First-principles data

cesium terbium sulfide CsTbS₂ (P6₃/mmc), (0001) facet
functional: the study of adsorption in HSE06 (starting from r2SCAN+rVV10's structures)
ΔE_ads(CO) at the HSE06 level: -0.21 eV

intermetallic YPd₃Al₂ (P6₃/mmc)
functional: r2SCAN+rVV10
shear modulus of elasticity: 59 GPa
elastic modulus (E): 154 GPa

thallium platinum selenide TlPt₂Se₃ (P-3m1)
functional: r2SCAN+rVV10
enthalpy of formation: -0.50 eV atom⁻¹

gallium aluminum oxide Ga₃AlO₆ (P-1), (010) facet
functional: r²SCAN
surface energy γ: 0.75 J/m2

Ti₁₅SiN₁₆ (Im-3m)
functional: r²SCAN
incompressibility: 296 GPa

lutetium cadmium oxide Lu₂CdO₄ (Fd-3m)
functional: r²SCAN
V/N: 14.7 Å3/atom

aluminum bismuth antimonide Al₂BiSb (I-42d)
functional: r2SCAN+rVV10
mass per unit volume: 5.24 g/cc
formation energy with respect to competing phases: 14 meV per atom
atomisation energy per atom: 3.31 eV atom⁻¹

CoIn24Si11S36 (P1)
functional: r2SCAN+rVV10
V/N: 24.9 Å3/atom

calcite-type ScBO₃
functional: r2SCAN+rVV10
depth of the hole polaron level: 1.91 eV
self-trapping energy EST of a hole: 0.709 eV

intermetallic Y₂Rh₃Sn₅ (Cmc2₁)
functional: GGA-PBEsol
V/N: 20.5 Å3/atom
expt.: volume = 20.57 Å³/atom (diffraction)

intermetallic La₅Pb₃ (P6₃/mcm)
functional: LDA
enthalpy of formation: -0.55 eV atom⁻¹
expt.: formation enthalpy = -577 kJ/mol (300 K, direct isoperibol calorimetry)

yttrium gallium selenide Y₅GaSe₅ (C2/m), temperature: 300
functional: r²SCAN
4ph scattering rate Γ_4ph normalised by the total rate for heat-carrying modes at room temperature (BTE with r2SCAN force constants): 11.0 %
κ-weighted median phonon MFP (r2SCAN, BTE, 300 K): 32.6 nm

praseodymium copper silicide Pr₃CuSi₂ (Pnma), (100) facet
functional: r²SCAN
surface energy γ: 1.04 J/m2

Mn5Fe (P4/mmm)
functional: r²SCAN
largest local moment: 3.81 μB
saturation magnetisation μ_0M_s: 0.80 T
absolute DOS spin polarization at EF: 30 %

MgAl(HPO₄)(PO₄)·2H₂O (P2₁)
functional: r²SCAN
shear modulus of elasticity: 33 GPa
elastic modulus (E): 79 GPa

CoO2 (I4/m)
functional: HSE
net magnetic moment μ: 0.00 Bohr magnetons per atom

Fe3Ir2 (C2/m), dilute Cu solute
functional: r²SCAN
enthalpy of solution of Cu: 0.24 eV
heat of solution of copper at its solubility limit: 0.24 eV
lattice volume change per dissolved copper atom: 0.1 Å^3
enthalpy of solution at saturation relative to that from the pure element: 0.00 eV

Pb₂SeBr₂ (P-3m1)
functional: the RPA on parting layers (on PBEsol's orbitals, with r2SCAN+rVV10's spacing and relaxation)
exfoliation energy per unit area at the RPA level: 9.7 meV Å⁻²

Ruddlesden-Popper Ba2SnO4 (I4/mmm)
functional: r2SCAN+rVV10
shear modulus of elasticity: 57 GPa
elastic modulus (E): 147 GPa

Sn₁₆Sb(BF₄)₇F₂₈(10-1) (Cm)
functional: r2SCAN+rVV10
remark: perhaps lowered by a distortion
surface energy γ: 0.17 J/m2

LaGaTeO₆ (P-31c)
functional: G0W0@r2SCAN (with r2SCAN's spin-orbit coupling added)
computed minimum direct band gap (G0W0+SOC): 6.12 eV
computed G₀W₀+SOC gap difference Eg(direct) − Eg(fundamental): 0.06 eV

KCa2LaF8 (I4/mmm)
functional: HSE
net magnetic moment μ: 0.00 Bohr magnetons per atom

Sr₁₁GeV₂₄O₇₂ (Pm)
functional: r²SCAN
enthalpy of formation: -2.77 eV atom⁻¹

uranium zirconium carbide UZrC₂ (R-3m), P at an interstitial site
functional: r²SCAN
remark: with one C atom pushed out of its site
excess volume of the cell with one added P atom over the pristine cell: 17.5 Å^3